Computed values

- caesium tribromide (CsBr3) [P-1, No. 2]: HSE06 volume 50 Å^3/atom
- Al2In2N3As [Pm, No. 6], -3% biaxial strain parallel to (001): PBEsol volume 15 Å^3/atom
- ScInAlN3 [P3m1], +1% biaxial strain in the (0001) plane: r2SCAN+rVV10 volume 11 Å^3/atom
- In4ScLuS8 [C2/m, No. 12], -1% biaxial strain parallel to (010): HSE06 volume 24 Å^3/atom
- InCd2KSe4 [I-42m, No. 121], +1% biaxial strain parallel to (001): r²SCAN volume 31 Å^3/atom
- KCd2InTeSe3 [Cm]: HSE06 volume 33 Å^3/atom
- SnSe2O6 [P21/c, No. 14], +1.2% biaxial strain parallel to (100): SevenNet-l3i5 (machine-learned potential) volume 16 Å^3/atom
- Ga4V2Ca [I4/mmm, No. 139]: r2SCAN-L volume 16 Å^3/atom
- vanadium diarsenide (VAs2) [P6422, No. 181]: PBEsol volume 15 Å^3/atom
- LaBa2SbO6 [Fm-3m, No. 225]: HSE06 volume 16 Å^3/atom
- Mg4HgSe2Te3 [R3m, No. 160]: PBEsol volume 31 Å^3/atom
- silver aluminum disulfide (AgAlS2) [R-3m, No. 166]: PET-MAD-S 1.6 (machine-learned potential) volume 20 Å^3/atom [observed: AgAlS2 (P3m1): volume = 18.14 Å³/atom (diffraction)]
- MgScNi4 [F-43m]: r²SCAN volume 13 Å^3/atom
- ordered Hf1.5Ti0.5Ge [Fmm2, No. 42]: r²SCAN volume 18 Å^3/atom
- plumbic oxide (PbO2) [C2/m, No. 12]: r²SCAN volume 15 Å^3/atom [observed: PbO2 (P42/mnm): volume = 13.88 Å³/atom (diffraction)]
- ordered Ga0.2Al0.8P [I-4m2, No. 119]: GFN1-xTB (tight binding) volume 22 Å^3/atom
- Ag4SiGeS6 [Cm, No. 8]: MACE-MPA-0 (machine-learned potential) volume 22 Å^3/atom
- NiNb [P4/mmm, No. 123]: mBEEF volume 14 Å^3/atom
- IrLiS2 [P-3m1, No. 164]: PBEsol volume 16 Å^3/atom
- nitrate of potash (KNO3) [R32, No. 155]: vdW-DF-cx volume 17 Å^3/atom [observed: KNO3 (R3m): volume = 15.04 Å³/atom (123 K, diffraction)]
- Ga3Hg3TeSe2I3 [P31m, No. 157]: r2SCAN+D3(BJ) volume 31 Å^3/atom
- Rb4ClBr3 [Pm-3m], -1.2% uniaxial strain along [110]: PBEsol+D3(BJ) volume 37 Å^3/atom
- CaLi2I4 [C2/m, No. 12]: PBEsol volume 35 Å^3/atom
- NiIrMo2 [Pmm2, No. 25]: OFR2 volume 14 Å^3/atom